First-principles data

Crystal; Symmetry; System; experimental value; Method; Remark; Result
WMoSe₂S₂; P6̄m2; chromium substituting for tungsten (Cr_W), 1 in 4; WMoSe2S2 (alloy, P63/mmc): optical gap 1.74 eV (nanostructure, UV-Vis absorbance); GFN1-xTB (tight binding); doubtful: it relaxed to a cell whose proportions differ from the given one's by over 8%; "calculated largest gap near E_F 0.525 eV; calculated electronic gap between occupied and empty levels 0.525 eV"
ScIn₂Al₃N₆; Cm; -; -; PW91; -; effective mass of electrons 0.24 mₑ
LiAg2Cd; P4/mmm; (110) surface, 4.5 Å film; -; PBEsol; -; electronic density of states near the Fermi level (within about 0.2 eV) 0.459 states/eV per atom
Ni₃Al₄ (001); C2/m; 9.1 Å film; -; r2SCAN; doubtful: it includes the strain energy of another functional's geometry; surface energy 1.57 J m-2
alpha-HfNBr; -; 2D sheet, 2 layers; -; PBE+D3(BJ); -; calculated minimum vertical band gap 2.122 eV
VSnS3Se; P21/m; sheet, 1 layer; -; PBE+D3(BJ); -; magnetic moment 0.14 μB per atom
rock-salt HfC; Fm-3m; neutral C vacancy, 32-atom cell, C-rich; -; r2SCAN; doubtful: it includes the strain energy of another functional's geometry; defect formation enthalpy ΔH_f 1.72 eV
SiSn (010); Amm2; 10.7 Å film, hydrogen-capped; -; PBE; -; EA 4.00 eV
alpha-quartz GeO₂ (0001); P3₂21; 9.5 Å film; bulk GeO2 (hexagonal, quartz type, P3121): band gap 6.6 eV; PBE0@PBE; -; calculated minimum vertical band gap 6.266 eV
InGaSeTe; R3m; neutral indium vacancy (V_In), under +1% of biaxial strain in the (0001) plane (on the ordered crystal's own axes), 28-atom cell, from the pure elements; -; MACE-MPA-0+D3(BJ) (machine-learned potential); -; defect formation enthalpy ΔH_f 1.97 eV
GaAlP₂ (100); P4̄m2; 17.3 Å film; -; LDA; -; "⟨d_NN⟩ 2.329 Å; slab thickness between the outermost nuclei 15.73 Å; shortest interatomic distance 2.300 Å"
chalcopyrite CuInS₂ (110); I4̄2d; 5.9 Å film; CuInS2 (chalcopyrite, I-42d): electron affinity 4.04 eV; revPBE; -; EA 4.13 eV
CrPS₄; C2/m; 2D sheet, 2 layers; -; rev-vdW-DF2; -; EA 5.25 eV
Ge₄SSe₃; Pm; -; -; rev-vdW-DF2; -; bulk elastic modulus 29 GPa
L12-ordered CoPd₃; -; -; CoPd3 (alloy, Fm-3m): ordered moment 2 μB (for Co, neutron diffuse scattering); SCAN; doubtful: the cells may be in different spin or electronic states, so their differences needn't come from the stated change; "electronic density of states near the Fermi level (within about 0.4 eV) 1.346 states/eV per atom; spin polarisation of the electronic states near the Fermi level -71.17 %; maximum local spin moment 2.253 μ_B"
Co3NiSi8; Cmmm; neutral Si vacancy (next to 3 Co and 1 Ni), 24-atom cell; -; PBEsol; -; electronic density of states near the Fermi level (within about 0.4 eV) 0.371 states/eV per atom
Rh2S3; R-3c; (0001) surface, 10.6 Å film; bulk Rh2S3 (orthorhombic, Pbcn): band gap 0.8 eV (thermal gap); PBEsol; -; calculated minimum vertical band gap 0.490 eV
BaN₂; C2/c; -; -; r2SCAN; -; electronic density of states near the Fermi level (within about 0.4 eV) 0.509 states/eV per atom
rhombohedral perovskite LaAlO₃; -; -; volume 11.05 Å³/atom (diffraction); PBE; -; volume per atom 11.2 Å^3/atom
YInCl2; R3m; sheet, 2 layers; -; PBE+D3(BJ); -; electronic density of states near the Fermi level (within about 0.2 eV) 0.996 states/eV per atom
WSeTe; P63mc; sheet, 2 layers; -; rev-vdW-DF2; doubtful; effective mass of electrons 0.54 mₑ
Ca₂Ti₂MnO₈; C2/m; -; -; B3LYP; -; magnetic moment 0.23 μB per atom
alpha-PbF₂ (010); Pnma; 9.6 Å film; bulk PbF2 (phase not stated): band gap 5.8 eV (300 K); PBE0@PBE; -; calculated E_g 6.26 eV
Zn₉Te₈Cl; Cm; middle pair; -; r2SCAN; doubtful; energy of the pair relative to the two isolated defects 0.083 eV
Zn3SSeTe; P3m1; neutral Zn vacancy (next to 3 S and 1 Se), 24-atom cell, from the pure elements; -; PBE; doubtful; defect formation enthalpy ΔH_f 2.58 eV
Hf₅N₅S₂; C2/m; -; -; r2SCAN; -; electronic density of states near the Fermi level (within about 0.4 eV) 0.087 states/eV per atom
SnSiO4; I-4; -; -; RPBE; -; "calculated largest gap near E_F 3.438 eV; calculated electronic gap between occupied and empty levels 3.438 eV"
Co₃PtPd₈Ni₄; R3m; -; -; EAM (force field); -; "Hill shear modulus 57.39 GPa; aggregate Young's modulus Y (VRH) 155.9 GPa; elastic constant C11 278.0 GPa; elastic constant C12 145.9 GPa; elastic constant C13 129.3 GPa; elastic constant C33 288.7 GPa"
Co₂NiAl (100); I4/mmm; 3.5 Å film; -; SevenNet-l3i5 (machine-learned potential); -; surface energy 2.00 J m-2
3C-SiC; F-43m; (110) surface, 9.2 Å film, hydrogen-capped; -; LDA; -; E_vac − E_VBM 5.26 eV
corundum-type In₂O₃ (0001); R3̄c; 4.8 Å film; In2O3 (Ia-3): ionisation energy 8.15 eV; HSE06; -; E_vac − E_VBM 6.54 eV
HfZrTaSe₆; Cm; 2D sheet, 2 layers; -; optB88-vdW; -; work function Φ 5.15 eV